DFT results

formula; space group; case; measured; functional; remark; mean atomic volume [Å³/atom]
AgPd2Sr2; C2/m; -; -; r²SCAN+rVV10; -; 24.0
Sr3AsP; P3m1; -; -; r2SCAN; doubtful: it relaxed to a cell whose proportions differ from the given one's by over 8%; 32.7
BN; F-43m; +3.6% uniaxial strain along [001]; unstrained BN (F-43m): volume 5.91 Å³/atom (diffraction); r2SCAN; -; 6.0
AgMg2GaSe4; I-42m; -; -; r2SCAN; -; 25.5
RhCsRb2F6; Fm-3m; -; -; MS1; -; 21.4
LaRhP; I41md; -1.6% uniaxial strain along [110]; -; HSE06; -; 20.2
Au2Pb5O8; I4/mmm; -; -; MACE-MPA-0 (machine-learned potential); -; 16.5
Pb4SeS2Te; Cmmm; -; -; HSE06; -; 29.4
NiCo; R-3m; -; -; LDA; -; 10.0
In3CuSb2Te2; P-4m2; -1% uniaxial strain along [100]; -; BEEF-vdW; -; 34.7
NbGaPb2O6; P4/mmm; -; -; BEEF-vdW; -; 13.1
GaAl2B2P5; Cm; -; -; r2SCAN; -; 16.6
HfSe2; Pnma; -; -; HSE06; -; 20.7
4H-SiC; P63mc; -1.2% biaxial strain in the (0001) plane; unstrained SiC (R3m): volume 10.34 Å³/atom (diffraction); PET-OMat-S (machine-learned potential); -; 10.3
BeZnGe2As4; I-4; -1% uniaxial strain along [110]; -; HSE06; -; 21.1
ordered Cd0.25Zn0.75S; R3m; at 3 GPa; -; PET-MAD-S 1.6 (machine-learned potential); -; 20.1
Fe4AsP3Te4; P1; -; -; HSE06; -; 16.6
CuIrTi4; P4/mmm; -; -; PBEsol; -; 15.0
Au7Pd; Fm-3m; -; -; PBEsol; -; 16.7
PtNi3Ti; Cm; -; -; r2SCAN; -; 12.4
SnHgAg2S2Te2; Fmm2; -; -; SOGGA; -; 27.7
beta-HgS; F-43m; -; volume 25.05 Å³/atom (diffraction); PBEsol; -; 25.5
YMg3; Pm-3m; -; -; HSE06; -; 25.4
CdZn4S3Se2; R3m; -; -; PET-OMAD-S (machine-learned potential); -; 21.5
ordered Sn0.25Si0.75; P-4m2; at 1 GPa; -; HSE12; -; 22.9
ZnLa2BaO5; I4/mcm; -; volume 15.37 Å³/atom (diffraction); r²SCAN+D3(BJ)-ATM; -; 15.2
CuWTi; P4/nmm; +2.4% biaxial strain in the (110) plane; -; BEEF-vdW; -; 15.4
B4N2PAs; R3m; -; -; PET-MAD-S 1.6 (machine-learned potential); -; 9.2
RhV; Pm-3m; -; RhV (P4/mmm): volume 13.58 Å³/atom (diffraction); r2SCAN; -; 13.9
TiCu3LiTe4; P-43m; +4.5% biaxial strain in the (111) plane; -; HSE06; -; 26.7
2H-MoTe2; -; -2% biaxial strain in the (0001) plane; unstrained MoTe2 (P63/mmc): volume 24.96 Å³/atom (diffraction); BEEF-vdW; -; 26.1
WH; P6_3/mmc; -3% biaxial strain in the (0001) plane; -; PBEsol; -; 8.4